[DFT-PBEsol] AlBiF6 [R-3]: calculated minimum direct energy gap = 5.470 eV
[DFT (r2SCAN)] In6S7 [P21/m], -1.6% uniaxial strain along [010]: calculated band gap = 0.47 eV; vs experiment: unstrained In6S7 (P21/m): band gap = 0.93 eV (optical band-edge spectroscopy)
[DFT (r2SCAN)] Zn2KCsP2 [P-3m1]: lowest optical phonon frequency at Γ (imaginary shown as negative) = 51.06 cm-1
[PBE0-1/3] H4CoO2F2 [C2/m]: maximum site-projected spin moment = 2.786 Bohr magnetons
[DFT (r2SCAN)] Bi2Sb2STe5 [P2/m]: directional harmonic mean hole mass ⟨1/m_h*⟩⁻¹ = 0.113 m₀
[PET-OMat-S (machine-learned potential)] Sc5Co [C2/m], +1% biaxial strain in the (001) plane: mean atomic volume = 21.9 A^3/atom
[r2SCAN+D3(BJ)] C10H10O4S2 [P-1]: electron band mass = 1.65 m₀
[DFT (r2SCAN)] Au3Ga3S3Te2Se [Cm]: formation enthalpy = -0.22 eV/atom
[TM] MnNi3Co3Pt [P4mm]: magnetic moment per atom = 1.34 μB per atom
[hybrid DFT (HSE06)] AlScY2N4 [C2/m], +1% uniaxial strain along [010]: calculated minimum direct energy gap = 2.367 eV
[PET-OMat-S (machine-learned potential)] K2MgSiSe4 [I-42m]: lowest optical phonon frequency at Γ (imaginary shown as negative) = 46.32 cm-1
[DFT-PBEsol] HfScNO2 [I212121]: mean atomic volume = 12.0 A^3/atom
[DFT-PBEsol] LaIr2Zn2 [I4/mmm] (remark: without LO-TO splitting): maximum zone-center phonon frequency (no LO-TO splitting) = 196 cm-1
[DFT (r2SCAN)] C40 NbSi2: electronic DOS in a window of about ±0.2 eV centered on the Fermi energy = 0.351 states/eV per atom
[DFT-PBEsol] GaAlSSe2 [Cm], Cm order with 57% unlike pairs: directional harmonic mean hole mass ⟨1/m_h*⟩⁻¹ = 1.076 m₀, ΔE vs. Cc order = -0.975 meV per atom
[MACE-MPA-0 (machine-learned potential)] TiCoAl2 [P4/mmm]: Hill-averaged shear modulus G_H = 82.93 GPa, Young's modulus (Voigt–Reuss–Hill average) = 209.9 GPa, second-order elastic constant C11 = 223.9 GPa, second-order elastic constant C12 = 103.3 GPa, second-order elastic constant C13 = 120.3 GPa, second-order elastic constant C33 = 207.0 GPa
[hybrid DFT (HSE06)] ZnYIn [P-62m]: electronic DOS in a window of about ±0.2 eV centered on the Fermi energy = 0.254 states/eV per atom
[DFT (r2SCAN)] Al2Au5Ca2 [P4/mmm], -0.5% biaxial strain in the (100) plane: mean atomic volume = 20.2 A^3/atom
[DFT (r2SCAN)] ε-Co3N: magnetic moment per atom = 0.93 μB per atom
[SevenNet-l3i5+D3(BJ) (machine-learned potential)] C3H20N4O10 [Fmm2]: formation enthalpy = -0.92 eV/atom
[vdW-DF-cx] SnPdCuAu [Ama2]: electronic DOS in a window of about ±0.2 eV centered on the Fermi energy = 0.376 states/eV per atom
[DFT-PBEsol] CoZrLiSi [F-43m], on the lattice of LiZrIrSi: magnetic moment per atom = 0.00 μB per atom
[GAM] Zr6NiGe2 [P-62m]: mean atomic volume = 19.8 A^3/atom
[DFT-PBEsol] Ga2In2STe5 [Cm], +3% biaxial strain in the (100) plane: mean atomic volume = 32.8 A^3/atom